Simulation summary

crystal & space group & case & theory & remark & result & expt. \\
\hline
InGaAl2O6 & R3 & - & DFT (PBE) & - & unit-cell edge length a 5.083 angstrom; cell parameter along the c axis 13.58 angstrom; calculated density 5.485 g/cc; mean nearest-neighbour distance 1.939 angstrom; shortest O nearest-neighbour distance 1.902 angstrom; longest O–X distance (X = first-shell neighbor) 2.289 angstrom & - \\
Si$_5$Ge$_3$Sn$_2$ & R3m & - & DFT (PBE) & - & near-Fermi-level density of states (DOS, window half-width ≈ 0.2 eV) 0.074 states/eV per atom & - \\
In5Ga3Te8 & C2 & +0.75% shear strain between [100] and [010] & r2SCAN meta-GGA & - & mean nearest-neighbour distance 2.773 angstrom; shortest Te nearest-neighbour distance 2.645 angstrom; longest Te–X distance (X = first-shell neighbor) 3.247 angstrom & - \\
Mg$_6$WSO$_{12}$ & R-3 & - & PET-OMAD-S (machine-learned potential) & - & bulk modulus K 147 GPa & - \\
titanium dioxide-B & - & - & GFN1-xTB (tight binding) & - & isotropic shear modulus μ (Hill approximation) 66.50 GPa; Hill Young's modulus E$_H$ 172.6 GPa; ν$_{VRH}$ 0.297; polycrystalline longitudinal elastic wave velocity v$_l$ 7.428 km/s; aggregate shear-wave velocity V$_S$ 3.989 km/s & TiO2 (phase not stated): longitudinal speed of sound = 9.26 km/s (298 K), transverse speed of sound = 5.13 km/s (298 K); TiO2 (rutile, P42/mnm): shear modulus = 112.04 GPa (single crystal, 298 K, Hill average from single-crystal constants, ultrasonic pulse), Young's modulus = 283 GPa (ceramic), Poisson's ratio = 0.29 (isotropic polycrystalline average) \\
Al$_2$RuFeO$_6$ & R3 & - & DFT (PBEsol) & doubtful & formation energy from the elements -2.02 eV atom⁻¹ & - \\
Ti$_3$SSe$_5$ & P3m1 & - & PBE+D3(BJ) & - & near-Fermi-level density of states (DOS, window half-width ≈ 0.2 eV) 0.303 states/eV per atom & - \\
CrFeSb$_8$ & C2/c & - & DFT (PBE) & - & formation energy from the elements 0.09 eV atom⁻¹ & - \\
cubic perovskite strontium stannate & - & - & HSE06@PBE & - & calculated VBM–CBM gap 3.18 eV & SrSnO3 (Pnma): band gap = 4.16 eV \\
GaAlP$_2$ & P3m1 & 20 GPa & DFT-LDA & - & volume per atom 17.0 Å³/atom & - \\
InGaAsSb & Pmm2 & - & DFT (PBEsol) & - & formation energy from the elements -0.14 eV atom⁻¹ & - \\
RuCoNi & I4mm & - & SevenNet-l3i5 (machine-learned potential) & - & c$_{44}$ 157.8 GPa; ν$_{VRH}$ 0.332; polycrystalline longitudinal elastic wave velocity v$_l$ 5.931 km/s; aggregate shear-wave velocity V$_S$ 2.978 km/s; θ$_D$ from elastic constants 437.5 K & - \\
calcium oxide & - & 6 GPa & HSE06@PBE & - & calculated VBM–CBM gap 5.61 eV & CaO (Fm-3m) at ambient pressure: band gap = 6.9 eV (direct, from optical data) \\
Cd$_2$MgSe$_3$ & P3m1 & uniaxial strain ∥ [1-100]: +3% & DFT (PBEsol) & - & calculated VBM–CBM gap 0.85 eV & - \\
Mg$_3$Ge & P6$_3$/m & - & SCAN & doubtful: it includes the strain energy of another functional's geometry & formation energy from the elements -0.09 eV atom⁻¹ & - \\
TaCo$_2$Al & P4/mmm & - & DFT (PBEsol) & - & bulk modulus K 217 GPa & - \\
rock-salt lead selenide & Fm-3m & - & SevenNet-0 (machine-learned potential) & - & isotropic shear modulus μ (Hill approximation) 18.63 GPa; Hill Young's modulus E$_H$ 48.59 GPa; c$_{11}$ 97.02 GPa; c$_{12}$ 13.48 GPa; c$_{44}$ 10.10 GPa; ν$_{VRH}$ 0.304 & shear modulus = 25.4 GPa, Young's modulus = 65.2 GPa (300 K, from measured sound speeds, ultrasonic pulse-echo), C11 = 124 GPa (cubic), C12 = 19.3 GPa (300 K), C44 = 15.53 GPa (cubic, single crystal, 298 K), Poisson's ratio = 0.29 (300 K, ultrasonic pulse-echo) \\
alpha-Zr & P63/mmc & -1.5% biaxial strain in the (10-10) plane & r2SCAN meta-GGA & - & near-Fermi-level density of states (DOS, window half-width ≈ 0.2 eV) 0.852 states/eV per atom; strain energy per atom 5.337 meV per atom; average of the two in-plane principal stresses (tension taken as positive) -2.392 GPa & - \\
ZrGeSi$_2$O$_8$ & C2/m & - & DFT (PBEsol) & - & volume per atom 9.4 Å³/atom & - \\
CdSn$_3$O$_4$ & Pm-3m & keeping the CdNi$_3$O$_4$ lattice & DFT (PBE) & - & calculated VBM–CBM gap 0.00 eV & - \\
BiPb2TaO6 & P4/mmm & at 12 GPa & MACE-MPA-0 (machine-learned potential) & - & volume per atom 14.4 Å³/atom & - \\
ReMoTe$_4$ & - & atomically thin sheet & DFT (PBE) & - & work function φ 4.41 eV & - \\
LiNbO3-type nickel titanate & - & +1% equibiaxial strain in (0001) & r2SCAN meta-GGA & - & calculated lowest direct band-gap energy E$_{dir}$ 2.276 eV & - \\
LiBGeO4 & I-4 & +1.2% biaxial strain in the (001) plane & DFT (PBEsol) & - & volume per atom 10.1 Å³/atom & unstrained LiBGeO4 (I-4): volume = 9.99 Å³/atom (diffraction) \\
Sn$_5$C$_3$ & P-43m & - & r2SCAN meta-GGA & - & near-Fermi-level density of states (DOS, window half-width ≈ 0.2 eV) 0.172 states/eV per atom & - \\
Cd3Zn3S5Te & P3m1 & - & DFT (PBEsol) & - & volume per atom 23.3 Å³/atom & - \\
VGe$_2$Sb & R3m & +1.2% equibiaxial strain in (0001) & DFT (PBEsol) & - & near-Fermi-level density of states (DOS, window half-width ≈ 0.2 eV) 0.759 states/eV per atom; mean Fermi velocity ⟨v$_F$⟩ 2.455 10⁵ m/s; strain energy per atom 1.934 meV per atom; average of the two in-plane principal stresses (tension taken as positive) 1.432 GPa & - \\
AuBiO$_2$ & P4mm & - & PBE+D4+U & doubtful & near-Fermi-level density of states (DOS, window half-width ≈ 0.2 eV) 0.140 states/eV per atom & - \\
bismuth-IV & - & (100) in-plane biaxial strain of +1.5%, no out-of-plane cell relaxation & DFT (PBEsol) & - & near-Fermi-level density of states (DOS, window half-width ≈ 0.2 eV) 0.539 states/eV per atom; average of the two in-plane principal stresses (tension taken as positive) 1.748 GPa & - \\
CsLaNb2O7 & P4/mmm & +1% uniaxial strain along [100] & DFT (PBE) & - & volume per atom 16.2 Å³/atom & unstrained CsLaNb2O7 (P4/mmm): volume = 15.49 Å³/atom (296 K, diffraction) \\
ReMoO$_6$ & Cmmm & +1.5% equibiaxial strain in (100) & DFT (PBE) & - & average of the two in-plane principal stresses (tension taken as positive) 6.388 GPa & - \\
cubic strontium zirconate & - & - & SevenNet-l3i5 (machine-learned potential) & - & volume per atom 14.8 Å³/atom & SrZrO3 (Pnma): volume = 13.79 Å³/atom (diffraction) \\